Compound; Symmetry; Case; Method; Result; experiment
Rb2NaP; P6_3/mmc, #194; -; sX-LDA; "computed smallest direct gap 0.414 eV; hole mass (harmonic mean over directions) 1.026 m_e"; -
In4Se3S; Pm; sheet, 1 layer; HISS; computed smallest direct gap 2.810 eV; -
MgHg2S3; Imm2, #44; -; HSE06; computed smallest direct gap 1.504 eV; -
CsKPdH2; I4mm, #107; -; TPSS; computed smallest direct gap 1.385 eV; -
Ag4TeO5; I4/m, #87; (001) face, 7.8 Å slab; r2SCAN; computed smallest direct gap 0.695 eV; -
Sn3Ge2Si; I-4m2, #119; (100) face, 4.3-Å-thick slab passivated with hydrogen; HSE06; computed smallest direct gap 2.281 eV; -
Ag2GaBO4; I-4, #82; (100) face, 7.3 Å slab; PBEsol; computed smallest direct gap 1.253 eV; -
LaAlO3; C2/c, #15; -; revTPSS; computed smallest direct gap 4.678 eV; LaAlO3 (R-3c): band gap = 5.6 eV (single crystal, optical measurement)